DFT results

| formula | space group | case | lab value | theory | result |
|---|---|---|---|---|---|
| rhombohedral Cd₃Ga₂O₆ | R3m | +1.5% axial strain in the [112̄0] direction | - | PBEsol | lattice constant a 3.315 Å; lattice constant c 45.37 Å; density 6.523 g/cm³; mean distance to the nearest neighbour 2.054 Å; shortest distance from O to its first shell of neighbours 1.919 Å; longest distance from O to its first shell of neighbours 2.207 Å |
| delafossite CuTaN2 | R-3m | -3% uniaxial strain along [1-100] | unstrained CuTaN2 (R-3m): a = 3.136, c = 17.438 Å (293 K, diffraction) | r2SCAN | lattice constant a 3.077 Å; lattice constant c 17.54 Å; density 9.271 g/cm³; mean distance to the nearest neighbour 1.907 Å; shortest distance from Cu to its first shell of neighbours 1.851 Å; longest distance from Cu to its first shell of neighbours 1.851 Å |
| tetragonal Hf₂Rh₃Zn₃ | P4mm | ε_biax = +1% in the (001) plane | - | PBE | lattice constant a 4.017 Å; lattice constant c 7.973 Å; density 11.13 g/cm³; mean distance to the nearest neighbour 2.744 Å; shortest distance from Rh to its first shell of neighbours 2.674 Å; longest distance from Rh to its first shell of neighbours 2.842 Å |
| trigonal NiAg₉Al₂ | P3̄m1 | external pressure of 2.5 GPa | - | PBEsol | lattice constant a 4.453 Å; lattice constant c 10.87 Å; density 9.634 g/cm³; mean distance to the nearest neighbour 2.695 Å; mean distance from the Ag site to its 8 nearest neighbours 2.724 Å |
| RuWCN | P-6m2 | at 12 GPa | - | PBEsol | lattice constant a 2.840 Å; lattice constant c 11.11 Å; density 13.31 g/cm³; mean distance to the nearest neighbour 2.123 Å; shortest distance from W to its first shell of neighbours 2.103 Å; longest distance from W to its first shell of neighbours 2.158 Å |
| Rb2Se3 | Cmc21 | - | a = 7.856, b = 10.858, c = 7.977 Å (diffraction, on the paper's own axes) | PBEsol | lattice constant a 7.599 Å; lattice constant b 10.98 Å; lattice constant c 7.720 Å; density 4.204 g/cm³; mean distance to the nearest neighbour 2.804 Å; shortest distance from Rb to its first shell of neighbours 3.379 Å |
| monoclinic SnGe₂STe₂ | Cm | +2% axial strain in the [010] direction | - | PBE | lattice constant a 7.652 Å; lattice constant b 4.289 Å; lattice constant c 10.19 Å; density 5.476 g/cm³; mean distance to the nearest neighbour 2.721 Å; shortest distance from Sn to its first shell of neighbours 2.777 Å |
| NaCo3C | Amm2 | - | - | PBE | lattice constant a 4.848 Å; lattice constant b 5.158 Å; lattice constant c 8.911 Å |
| trigonal HfZr₂Se₆ | P3̄m1 | external pressure of 2 GPa | - | PBE | lattice constant a 4.611 Å; lattice constant c 11.36 Å; density 6.626 g/cm³; mean distance to the nearest neighbour 2.821 Å; mean distance from the Se site to its 4 nearest neighbours 2.829 Å |
| Cr2WMoN4 | P3m1 | P3m1 order with 9% unlike pairs | - | PBE | lattice constant a 2.791 Å; lattice constant c 10.92 Å; density 9.917 g/cm³; mean distance to the nearest neighbour 2.092 Å |
| monoclinic GeSi₂N₄ | P2₁/m | ε_biax = -2% in the (001) plane | - | PBEsol | lattice constant a 7.610 Å; lattice constant b 2.916 Å; lattice constant c 7.862 Å; density 4.015 g/cm³; mean distance to the nearest neighbour 1.744 Å; shortest distance from Si to its first shell of neighbours 1.726 Å |
| hexagonal Hf₅GaSn₃ | P6₃/mcm | -1.5% axial strain in the [11̄00] direction | unstrained Hf5GaSn3 (P63/mcm): a = 8.556, c = 5.786 Å (single crystal, single-crystal X-ray diffraction) | PBEsol | lattice constant a 8.452 Å; lattice constant c 5.771 Å; density 12.14 g/cm³; mean distance to the nearest neighbour 2.805 Å; shortest distance from Sn to its first shell of neighbours 2.897 Å; longest distance from Sn to its first shell of neighbours 3.630 Å |
| tetragonal Sr₂MnGe₂O₈ | P4bm | - | - | PBE+U | lattice constant a 8.611 Å; lattice constant c 5.284 Å |
| rhombohedral lunar caustic | R3m | - | AgNO3 (orthorhombic, Pbca): density 4.35 g/cm³ | PBEsol | lattice constant a 5.050 Å; lattice constant c 8.208 Å; density 4.669 g/cm³; mean distance to the nearest neighbour 1.529 Å |
| rhombohedral Fe₂Co₂Pt | R3m | - | - | r2SCAN | lattice constant a 2.656 Å; lattice constant c 30.67 Å; density 11.29 g/cm³; mean distance to the nearest neighbour 2.505 Å |
| orthorhombic LuNiGa | Pnma | - | - | PBE | lattice constant a 6.674 Å; lattice constant b 4.221 Å; lattice constant c 7.298 Å |